DFT results

Compound  Symmetry  Case  Functional  Mean atomic volume [Å^3/atom]  experiment
MnSnTa2O8  C2/m  ferromagnetic (001) sheets with alternating magnetization  vdW-DF-cx  14  -
B2 AgCd  -  -  DFT (r2SCAN)  19  volume 18.46 Å³/atom (diffraction)
PdCoOS  R3m  -1.2% uniaxial strain along [0001]  PET-OMat-S (machine-learned potential)  13  -
LaBiAl2O6  P42/mcm  biaxially strained by -1% in the (001) plane  PET-OMat-S (machine-learned potential)  11  -
HfNb3O8  Pmmm  -  DFT-PBEsol  12  -
ordered NiSi0.25Ge0.75  Pm  biaxially strained by -2% in the (001) plane  PET-OMAD-S (machine-learned potential)  13  -
Y2InGaO6  P-6m2  -1% uniaxial strain along [11-20]  DFT-PBEsol  13  -
ordered PbZr0.5Ti0.5O3  P4/mmm  -  DFT-PBE  14  -
Nb2Ti3W3N8  P3m1  biaxially strained by +3% in the (0001) plane  PET-OMAD-S (machine-learned potential)  10  -
InGa3As4  Cc  -  SevenNet-0+D3(BJ) (machine-learned potential)  24  -
ordered Sc0.5Al0.5N  P4/mmm  biaxially strained by +2.4% in the (100) plane  SevenNet-l3i5 (machine-learned potential)  11  -
ScZrCoGe4  Cmcm  -  DFT-PBE  17  -
SrSc2TiO6  R32  -  DFT-PBEsol  12  -
Y3MnCo  Pnnm  -  DFT-PBE  23  -
TaNb3VN5  R3m  under 6 GPa  DFT-PBEsol  10  -
Sb2Te2S  R3m  -  DFT (LDA)  28  -